Calculated properties

tetragonal vanadium(II) oxide in I4/mmm, No. 139, at 8 GPa / rSCAN / largest on-site spin moment 2.471 μB
orthorhombic Hf₂BiKO₆ in Pmm2, No. 25, -1.5% uniaxial strain along [010] / SCAN (remark: doubtful) / hole effective mass (harmonic mean over directions) 1.701 m_e
tetragonal In₄YN₅ in I4/mmm, No. 139 / DFT-LDA (remark: doubtful: it includes the strain energy of another functional's geometry) / formation energy from the elements -0.44 eV/atom
trigonal Pt₂SnS₆ in P-31m, No. 162, +2% biaxial strain in the (0001) plane, other dimensions held / SevenNet-l3i5+D3(BJ) (machine-learned potential) / ΔE vs. the undeformed cell 8.102 meV/atom / mean in-plane normal stress in the tension-positive convention 3.147 GPa
trigonal BiNa₃SbCl₉ in P3m1, No. 156 / DFT (PBE) / theoretical density 2.376 g/cm³ / ⟨dNN⟩ 2.646 Å / a-axis lattice constant 7.865 Å / cell length c 9.377 Å / average of the 12 shortest interatomic distances from the Na site 3.889 Å
orthorhombic ordered Ba₀.₅Ca₀.₅Ga₂O₄ in Imm2, No. 44, +1% biaxial strain in the (001) plane / PET-OMAD-S (machine-learned potential) / ΔE vs. the undeformed cell 1.347 meV/atom / mean in-plane normal stress in the tension-positive convention 1.501 GPa
Ag6ZnSn in Pmm2, -2.4% biaxial strain in the (100) plane / PET-OMAD-S (machine-learned potential) / cell volume per atom 16.6 A^3/atom
cubic perovskite calcium zirconium trioxide / MACE-MPA-0 (machine-learned potential) (remark: without LO-TO splitting) / highest optical phonon frequency at Γ 597 cm^-1
trigonal ordered W₀.₅Mo₀.₅Al₅ in P312, No. 149 / EAM (force field) / lowest zone-center optical phonon frequency (negative if imaginary) 46.41 cm^-1
Mg4S2SeTe in R3m / PET-OMAD-S (machine-learned potential) / cell volume per atom 25.9 A^3/atom
tetragonal zircon BiVO4 in I41/amd, at 3 GPa / DFT (PBEsol) (remark: without LO-TO splitting) / highest optical phonon frequency at Γ 878 cm^-1; vs experiment: BiVO4 (I41/amd) at ambient pressure: highest zone-centre phonon = 858 cm⁻¹ (Raman)
monoclinic AlGaIn₄N₆ in Cm, No. 8 / r2SCAN meta-GGA / hole effective mass (harmonic mean over directions) 0.264 m_e
rhombohedral Sb₂Se₂Te in R-3m, No. 166 / r2SCAN+rVV10 / computed electronic band gap 0.30 eV
hexagonal CoMnY₂O₆ in P-6m2, No. 187, -2% biaxial strain in the (11-20) plane / DFT (PBEsol) (remark: not the ground state; doubtful: the cells may differ in a second way, such as a distortion that only some of them made, so their differences needn't come from the stated change) / cell volume per atom 11.9 A^3/atom
trigonal ordered In₀.₅Ga₀.₅Sb in P3m1, No. 156, -1% biaxial strain in the (10-10) plane / DFT-LDA / cell volume per atom 30.3 A^3/atom
triclinic V₂HgP₄O₁₄ in P-1, No. 2 / r2SCAN meta-GGA / cell volume per atom 12.3 A^3/atom; vs experiment: volume = 12.29 Å³/atom (diffraction)